| compound | space group | system | functional | remark | result | lab value |
|---|---|---|---|---|---|---|
| Sr<sub>2</sub>BiSbO<sub>6</sub> | R-3, No. 148 | at a pressure of 8 GPa | GGA-PBEsol | without LO-TO splitting | ω<sub>max</sub>(Γ) 707 cm^-1 | - |
| Ga<sub>2</sub>AlAsSe<sub>2</sub>S | Cm, No. 8 | - | GGA-PBEsol | - | formation energy per atom -0.60 eV atom⁻¹ | - |
| BiPO<sub>4</sub> | Cmcm, No. 63 | - | HSE | - | computed band gap E<sub>g</sub> 5.17 eV | BiPO4 (P21/c): band gap = 4.49 eV (powder, diffuse reflectance) |
| Hg<sub>6</sub>S<sub>3</sub>Se<sub>2</sub>Te | R3m, No. 160 | - | PET-OMat-S (machine-learned potential) | - | compression modulus 42 GPa | - |
| Sc3PtGa2Al3 | P-62m | - | r²SCAN | - | average volume per atom 17.6 Å³/atom | - |
| magnesium zinc selenide MgZnSe<sub>2</sub> | R3m, No. 160 | (0001) in-plane biaxial strain of +3% | GGA-PBEsol | - | computed minimum direct band gap 1.235 eV | - |
| Nb2RuAg | P4/mmm | - | RPA@r²SCAN | - | formation energy per atom 0.09 eV atom⁻¹ | - |
| Cd3SnS2Se2 | Cmmm | on the lattice of Pb3SnS2Se2 | PET-MAD-S 1.6 (machine-learned potential) | without LO-TO splitting | ω<sub>max</sub>(Γ) 166 cm^-1 | - |